Calculated properties

Q: What does optB88-vdW give for Cs₂PoI₆ (I4/m)?
A: The calculated band gap Eg is 1.32 eV.

Q: What does GGA-PBEsol give for NbTaSrBa₃S₉ (P3m1)?
A: The wavenumber of the lowest-lying optical phonon at the Brillouin zone centre (negative if imaginary) is -99.71 cm-1.

Task: estimate the HSE result for ZnMg₂S₃ (P3̄m1) (keeping the Mg₂ZnSe₃ lattice).
Answer: calculated band gap Eg 2.39 eV

Q: What does MACE-MPA-0 (machine-learned potential) give for InMn₂Y (R3m)?
A: The B0 is 79 GPa.

Task: estimate the GGA-PBEsol result for AgAlSe2 (P42/m).
Answer: calculated band gap Eg 2.29 eV
Experiment gives AgAlSe2 (I-42d) a band gap of 2.55 eV.

Q: What does MACE-MPA-0 (machine-learned potential) give for Al₃CoNb₃Ge₂ (P6̄2m)?
A: The G_VRH is 64.86 GPa, the E_Hill is 175.3 GPa, the elastic constant C11 is 256.6 GPa, the elastic constant C12 is 179.6 GPa, the elastic constant C13 is 150.1 GPa and the elastic constant C33 is 299.6 GPa.

Task: estimate the HSE result for BiY₆O₁₂ (R3̄) (uniaxial strain ∥ [0001]: -0.8%).
Answer: electronic DOS in a window of about ±0.4 eV centered on the Fermi energy 0.466 states/eV per atom, E(ε) − E(0) 0.604 meV/atom and axial stress under uniaxial loading (tensile positive) -1.744 GPa

Task: estimate the r²SCAN result for AuPd₂RhMg₄ (R3̄m) (+2% strain along the [0001] axis, no transverse cell relaxation).
Answer: electronic DOS in a window of about ±0.2 eV centered on the Fermi energy 0.405 states/eV per atom, E(ε) − E(0) 3.528 meV/atom and axial stress under uniaxial loading (tensile positive) 3.488 GPa

Task: estimate the rVV10 result for GaInSe₂ (P3m1).
Answer: wavenumber of the lowest-lying optical phonon at the Brillouin zone centre (negative if imaginary) 19.06 cm-1

Task: estimate the HSE result for Li₆PO₅I (F4̄3m).
Answer: calculated minimum vertical band gap 7.003 eV

Task: estimate the r²SCAN result for Mo₃Ta₄ (P6/mmm) (keeping the Ta₄Cr₃ lattice).
Answer: average nearest-neighbor distance 2.560 angstrom and average distance from the Mo site to its 4 nearest neighbors 2.433 angstrom

Q: What does r²SCAN give for Hf2Ta2CN3 (Pmmm)?
A: The EPC constant λ is 1.181 and the mean free path of electrons at 300 K is 2.892 nm.

Task: estimate the GGA-PBEsol result for AlKSi (P6̄m2).
Answer: atomic volume 27.8 Å³/atom

Q: What does r²SCAN give for MoTi₃Ge₂ (P3̄m1)?
A: The theoretical density is 6.939 g/cc, the average nearest-neighbor distance is 2.616 angstrom, the length of lattice vector a is 4.475 angstrom, the c is 5.310 angstrom and the average distance from the Ge site to its 14 nearest neighbors is 2.943 angstrom.

Q: What does LDA give for PbSiGe₄ (Cc) (remark: doubtful: it includes the strain energy of another functional's geometry)?
A: The formation energy from the elements is 0.12 eV atom⁻¹.

Q: What does RS-DDH give for In5Ga2P5As2 (R3m)?
A: The calculated minimum vertical band gap is 0.714 eV.

Task: estimate the GGA-PBEsol result for Cd₃HgSTe₃ (Amm2) (remark: without LO-TO splitting).
Answer: highest-frequency Γ mode without LO–TO splitting 246 cm-1

Task: estimate the r²SCAN+D3(BJ) result for Ti2Al (Cmcm).
Answer: electronic DOS in a window of about ±0.2 eV centered on the Fermi energy 0.883 states/eV per atom

Q: What does PET-OMat-S (machine-learned potential) give for WMoTa₁₀ (P1̄)?
A: The formation energy from the elements is -0.05 eV atom⁻¹.

Q: What does HSE give for indium niobate (F4̄3m)?
A: The formation energy from the elements is -2.18 eV atom⁻¹.

Task: estimate the GGA-PBEsol result for NbB₃ (R3̄m) (keeping the MoB₃ lattice).
Answer: electronic DOS in a window of about ±0.2 eV centered on the Fermi energy 0.412 states/eV per atom

Task: estimate the PET-MAD-S 1.6 (machine-learned potential) result for Cd₂Si₂PSbAs₂ (C2) (uniaxial strain ∥ [010]: -1%).
Answer: E(ε) − E(0) 0.496 meV/atom and axial stress under uniaxial loading (tensile positive) -0.609 GPa

Task: estimate the r²SCAN result for Ta3Nb4 (I4/mmm) (-1.6% biaxial strain in the (001) plane).
Answer: wavenumber of the lowest-lying optical phonon at the Brillouin zone centre (negative if imaginary) 39.97 cm-1

Q: What does GGA-PBEsol give for ditungsten nitride (P6₃/mmc) (biaxially strained by +0.8% in the (0001) plane)?
A: The atomic volume is 12.1 Å³/atom.